Computed values

When tetragonal PtFe₂Ru (P4/mmm, No. 123) (ε_biax = +1% in the (001) plane) is calculated with LDA, the computed band gap E_g is 0.0 eV. When orthorhombic ordered Zr₀.₅Ti₀.₅Si₂ (F222, No. 22) (shear strain of +2.25% between the [010] and [100] directions) is calculated with r2SCAN, the computed band gap E_g is 0.0 eV. When trigonal Zn₂CdS₃ (P3m1, No. 156) is calculated with HSE06@PBE, the computed band gap E_g is 2.4 eV. When trigonal SnAuAg₂ (P3m1, No. 156) (+1.5% equibiaxial strain in (0001), other strain components zero) is calculated with LDA, the computed band gap E_g is 0.0 eV. When unstrained TiZrBa2O6 (alloy, Pm-3m) is measured, the band gap is 3.3 eV (diffuse reflectance). We ran PBEsol on tetragonal TiZrBa₂O₆ (P4mm, No. 99) (ε_biax = +3% in the (001) plane) and found that its computed band gap E_g is 2.3 eV. We ran GW (G0W0@PBE) on perovskite potassium zinc fluoride (-2.25% axial strain in the [001] direction) and found that its computed band gap E_g is 7.3 eV. We ran HSE06@PBE on trigonal Si₆GeC₅ (P31m, No. 157) (ε_biax = +2% in the (0001) plane) and found that its computed band gap E_g is 2.2 eV. When tetragonal ordered Sn₀.₅Ge₀.₅Se₂ (I-4, No. 82) is calculated with HSE06@PBE, the computed band gap E_g is 2.3 eV. We ran SCAN on NaCl-type vanadium monohydride and found that its computed band gap E_g is 0.0 eV. As measured, unstrained AlN (wurtzite, P63mc) has a band gap of 6.2 eV (300 K, direct). We ran HSE06 on B1 aluminum nitride (-4.5% equibiaxial strain in (110), other strain components zero) and found that its computed band gap E_g is 5.4 eV. We ran HSE06@PBE on Cd2ZnTe3 (P3m1) (-3.6% biaxial strain in the (0001) plane, other dimensions held) and found that its computed band gap E_g is 1.4 eV. We ran HSE06 on CdZnO2 (Pmc21) and found that its computed band gap E_g is 1.5 eV. In experiments on ZnO (P63mc), the band gap is 3.3 eV (hexagonal). We ran PBE on wurtzite zinc oxide and found that its computed band gap E_g is 0.8 eV. When otavite (cadmium carbonate) (R-3c, No. 167) is calculated with WC, the computed band gap E_g is 2.8 eV. When ZnTeO4 (F-43m) is calculated with PBEsol (remark: doubtful), the computed band gap E_g is 1.7 eV. When ZnSiAs2 (I-42d) is measured, the band gap is 1.7 eV. We ran HSE06@PBE on chalcopyrite zinc silicon arsenide (I-42d, No. 122) and found that its computed band gap E_g is 1.8 eV.